r²SCAN gives AgGa2PSe2 [I-4m2, #119] a hole eff. mass (directional harmonic avg.) of 0.253 m_0.
r²SCAN predicts that barium silicide (BaSi2) [P4332, #212] (at 4.5 gigapascals) has a mean atomic volume of 23.8 Å³/atom. Experimentally, BaSi2 (P-3m1) at ambient pressure has a volume of 25.20 Å³/atom (diffraction).
HSE gives Si2S3 [R-3, #148] a calculated band gap E_g of 1.25 eV.
MACE-MPA-0 (machine-learned potential) gives LaFe [Cmcm, #63] a lowest zone-center optical phonon frequency (negative if imaginary) of 48.59 cm^-1.
HISS gives VPd7 [Fm-3m, #225] a calculated band gap E_g of 0.00 eV.
TM gives Chevrel-phase Mo3Te4 (uniaxial strain ∥ [0001]: +2%, transverse dimensions constant) a calculated band gap E_g of 0.00 eV. Experimentally, unstrained Mo3Te4 (hR15, R-3) has a band gap of 0 eV (a metal, no gap).
MVS predicts that TaW3Se8 [P-6m2, #187] (under uniaxial strain of +1% in the [11-20] direction) has a D(E) averaged from about 0.4 eV below to about 0.4 eV above E_F of 0.187 states/eV per atom.
HSE predicts that In7P5Sb2 [R3m, #160] has a calculated band gap E_g of 0.00 eV.